Experiment gives unstrained SnAu5 (R32) a volume of 17.88 Å³/atom (diffraction). We ran PBEsol on SnAu5 (#155) (-3% isotropic strain within the (0001) plane) and found that its atomic volume is 17 Å3/atom.
When Al2S3 (#33) is calculated with TASK, the strong-absorption edge at α = 10 × 10⁴ cm⁻¹ is 4.712 eV, the reflectance at 589 nm is 16.24 %, the real refractive index (589 nm) is 2.350, the optical constant k at λ = 589 nm is 0.000, the real refractive index (193 nm) is 3.261 and the optical constant k at λ = 193 nm is 0.968.
When SiZr2N (Immm) is calculated with PBEsol, the atomic volume is 15 Å3/atom.
In experiments on MnSi (P213), the volume is 11.84 Å³/atom (diffraction). We ran PBEsol on MnSi (#221) and found that its atomic volume is 11 Å3/atom.
We ran SOGGA on GaPtNiRu (#216) (same cell size and shape as RuNiPtAl) and found that its net spin moment is 0.0 μB per atom.
When GaIn3P2Sb2 (#8) is calculated with r2SCAN, the cell parameter a is 14.38 angstrom, the lattice parameter b is 4.308 angstrom, the cell length c is 7.512 angstrom, the calculated density is 5.218 g/cm³, the average nearest-neighbor distance is 2.563 angstrom and the lattice angle β of the conventional cell is 100.2 degrees.
We ran HSE12s on Ga4Ir2Sc (#166) and found that its atomic volume is 16 Å3/atom.
We ran r2SCAN on Zn4Te2SSe (Cm) and found that its atomic volume is 25 Å3/atom.